compound	symmetry	case	method	result	observed
Pb2TeO5	C2/c	-	r2SCAN meta-GGA	G-modulus 35 GPa; modulus of elasticity in tension 92 GPa	-
SrPtIn4	Cmcm	-	r2SCAN meta-GGA	calculated energy gap 0.0 eV	-
La3MgN	Pm-3m	gap: HSE06, wavelength: 365, period: 100, width: 30, height: 150	Meep, on PBEsol	WGP extinction ratio at 365 nm 15.3 dB; WGP transmittance at 365 nm 62 %	-
AlTi4Se8	F-43m	-	r2SCAN meta-GGA	ΔHf -1.3 eV/atom	-
BaB6	Pm-3m	-	r²SCAN+rVV10	G-modulus 141 GPa; modulus of elasticity in tension 323 GPa	Young's modulus = 385.4 GPa (293 K)
Y3MgO	Pm-3m	-	anisotropic Eliashberg theory in r²SCAN	anisotropic Eliashberg Tc (r2SCAN, with any spin-orbit correction) 0.0 K	-
AlB2-type yttrium diboride(10-11) surface	-	-	r2SCAN meta-GGA	electron work function 3.2 eV	-
BaBiO3	Pm-3m	(110) surface	DFT (PBEsol)	specific surface energy 0.5 J/m2	-
LiMg2GaSe4	Pmn21	-	r²SCAN+rVV10	average volume per atom 25 Å³/atom	-
hafnon (hafnium silicate)	-	-	PBE0	ΔHf -3.3 eV/atom	formation enthalpy = -2050 kJ/mol (powder, 298 K, drop solution calorimetry)
KCaSiO3(OH)	P21	-	r²SCANh	calculated energy gap 5.9 eV	-
orthorhombic calcium zirconate	-	temperature: 300, mass of: Ca, mass: 144.2	Boltzmann equation in r²SCAN, with Ca's mass set to 144.2	relative coherence contribution to the lattice thermal conductivity at 300 K (BTE, r2SCAN, one element's mass changed) 13.85 %; four-phonon contribution to the total scattering rate of heat-carrying phonons at 300 K with one element's mass modified (BTE, r2SCAN) 13.7 %; phonon mean free path at 50% cumulative lattice thermal conductivity at 300 K (BTE, r2SCAN, one element's mass changed) 37.8 nm; a-axis lattice thermal conductivity κ_lat at 300 K with mass substitution on one element (r2SCAN, phonon BTE) 3.44 W/(m K); b-axis lattice thermal conductivity at 300 K (BTE, r2SCAN) with the atomic mass of one element changed 3.72 W/(m K); lattice thermal conductivity along the c axis at 300 K (BTE, r2SCAN, one element's mass modified) 3.63 W/(m K)	-